Calculations on cobalt iron nitride (CoFeN) in P4mm, no. 99 with r2SCAN (remark: the magnetic order is undecided) yield a largest atom-resolved magnetic moment of 2.83 μ_B, a μ_0M_s of 0.00 T, a modulus of the electron spin polarization P(E_F) of 0.0 % and a lowest energy among non-FM spin configurations, referenced to FM of -4 meV per magnetic atom. With r2SCAN, we obtain for manganese iron sulfide (Mn5Fe2S8) in Pm, no. 6 a magnetic moment per atom of 1.00 Bohr magnetons per atom. Calculations on manganese oxide (MnO2) in Pmmn, no. 59 with PBE yield a magnetic moment per atom of 0.00 Bohr magnetons per atom. With HSEsol, we obtain for MgCs2TeS in Ima2, no. 46 a calculated energy band gap of 3.21 eV. With r2SCAN+rVV10, we obtain for cobalt manganese selenide (CoMnSe2) in Pc, no. 7 a D_calc of 5.12 g/cc, an energy relative to the most stable decomposition products of 93 meV atom⁻¹ and an atomization energy per atom of 3.99 eV/atom. Calculations on ZrMn2Fe4Al6 intermetallic in Immm, no. 71 with r2SCAN yield a D_calc of 5.35 g/cc, an atomization energy per atom of 4.37 eV/atom and a DOS(E_F) of 0.445 per eV per atom. With HSE06, we obtain for thorium tin fluoride (ThSnF6) in P3, no. 143 a calculated energy band gap of 5.78 eV. Calculations on TaZnAl intermetallic in P4122, no. 91 with r2SCAN yield a D_calc of 10.13 g/cc, an energy relative to the most stable decomposition products of 10 meV atom⁻¹, an atomization energy per atom of 4.67 eV/atom and a DOS(E_F) of 0.09 per eV per atom. With AFQMC on cohesion (with the RPA's size correction), we obtain for BaTeO4 in C2/c, no. 15 an E_coh (AFQMC) of 4.49 eV/atom and a relative correlation contribution to the cohesive energy of 51 %. Calculations on sodium vanadium fluoride (NaVF3) in R-3c, no. 167 with r2SCAN+U+rVV10 yield a D_calc of 3.52 g/cc and an energy relative to the most stable decomposition products of 23 meV atom⁻¹. With PBE, we obtain for CeSi5 in Immm a ΔH_f of -0.25 eV/atom. Calculations on cesium potassium magnesium phosphide (Cs2KMg3P3) in P-62m, no. 189 with r2SCAN yield a cell volume per atom of 31.2 Å³ per atom. Calculations on AlPO4 in I-4 with DD-r2SCANH yield a calculated energy band gap of 11.15 eV. When AlPO4 (phase not stated) is measured, the optical gap is 8.1 eV. With PBE, we obtain for CrB-type WB a rigidity modulus of 189.4 GPa and a Young's modulus E of 480 GPa. Measurements on it find a Young's modulus of 608 GPa (β, orthorhombic Bf CrB-type). Calculations on V5W5Os6 intermetallic in P1, no. 1 (spin polarization neglected) with r2SCAN yield a cell volume per atom of 14.5 Å³ per atom. With PET-MAD, by heating in classical dynamics, we obtain for beryllium molybdenum oxide (BeMoO4) in P3121, no. 152 (temperature: 1200) a temperature of the first symmetry change of the time-averaged structure in molecular dynamics with a universal interatomic potential of 412 K. With PBE0, we obtain for HfZr2Si3O12 in Fddd a ΔH_f of -3.31 eV/atom. With PBEsol, we obtain for platinum arsenide (PtAs2) in Pa-3, no. 205 a ΔH_f of -0.55 eV/atom. Experiment gives it a formation enthalpy of -175.7 kJ/mol (powder, 298 K, torsion effusion decomposition pressures). Calculations on InO(OH) in Pmn21 with r2SCAN+rVV10 yield a calculated energy band gap of 2.58 eV. When it is measured, the optical gap is 3.7 eV (at an unstated temperature, by diffuse reflectance, on a powder). Calculations on gallium vanadium oxide (GaVO3) in R-3, no. 148 with r2SCAN yield a cell volume per atom of 9.9 Å³ per atom. Calculations on CrB-type ScSi with PBE yield a D_calc of 3.34 g/cc, an energy relative to the most stable decomposition products of -93 meV atom⁻¹, an atomization energy per atom of 5.18 eV/atom and a DOS(E_F) of 0.53 per eV per atom. In experiments on it, the density is 3.36 g/cm³ (CrB type). With r2SCAN+U, we obtain for cesium iron fluoride (CsFe2F7) in P4/mmm, no. 123 a cell volume per atom of 15.8 Å³ per atom. Calculations on K2B5O4F9 in P1, no. 1 with PBE yield a D_calc of 2.02 g/cc, an energy relative to the most stable decomposition products of 13 meV atom⁻¹ and an atomization energy per atom of 5.57 eV/atom. Calculations on lithium gold arsenide (Li4AuAs2) in C2/m, no. 12 with r2SCAN yield a D_calc of 5.45 g/cc, an energy relative to the most stable decomposition products of 90 meV atom⁻¹, an atomization energy per atom of 2.80 eV/atom and a DOS(E_F) of 0.38 per eV per atom.